{"compound": "tetragonal Pb2ZrTiO6 (lead zirconate titanate 50/50)", "space_group": "P4mm", "system": "-1% biaxial strain parallel to (001)", "method": "DFT-PBE", "average volume per atom [Å³ per atom]": 14.5}
{"compound": "trigonal Fe2Ge2MnPt", "space_group": "P3m1", "method": "MACE-MPA-0 (machine-learned potential)", "bulk modulus K [GPa]": 65}
{"compound": "trigonal CrHfSb2", "space_group": "P-3m1", "method": "SevenNet-l3i5 (machine-learned potential)", "remark": "not the ground state", "formation energy from the elements [eV/atom]": -0.22}
{"compound": "MnP-type iron(III) phosphide", "space_group": "Pnma", "system": "-2% biaxial strain parallel to (001)", "method": "DFT-PBEsol", "remark": "not the ground state", "average volume per atom [Å³ per atom]": 10.6, "expt.": "unstrained FeP (Pnma): volume 11.80 Å³/atom (diffraction)"}
{"compound": "SnCr2O4", "space_group": "Ama2", "method": "PBE+U", "formation energy from the elements [eV/atom]": -1.75}
{"compound": "rhombohedral BiGaSb2Te6", "space_group": "R3m", "method": "rev-vdW-DF2", "calculated electronic band gap [eV]": 0.00}
{"compound": "TiMoN2", "space_group": "P-6m2", "method": "PET-OMat-S (machine-learned potential)", "formation energy from the elements [eV/atom]": -1.09}
{"compound": "zinc-blende GaAs", "space_group": "F-43m", "system": "+4.5% shear strain between [110] and [001]", "method": "DFT-PBEsol", "average nearest-neighbor distance [Å]": 2.443, "d_min(As–first shell) [Å]": 2.443, "longest center-to-vertex distance in the As coordination polyhedron [Å]": 2.488}
{"compound": "ZrTiN2", "space_group": "P4/mmm", "method": "DFT-PBEsol", "average volume per atom [Å³ per atom]": 10.7}
{"compound": "rhombohedral C2PbSi", "space_group": "R3m", "system": "cell parameters taken from SnSiC2", "method": "DFT-PBE", "bulk modulus K [GPa]": 183}
{"compound": "rhombohedral BiGeTe2", "space_group": "R-3m", "system": "P2/m ordering, 50% unlike pairs", "method": "DFT-PBEsol", "unit cell dimension a [Å]": 4.544, "c [Å]": 20.52, "mass density [g/cc]": 7.847, "average nearest-neighbor distance [Å]": 3.005}
{"compound": "orthorhombic Ba3O9Ti2Zr", "space_group": "Cmmm", "method": "MACE-MPA-0 (machine-learned potential)", "formation energy from the elements [eV/atom]": -3.26}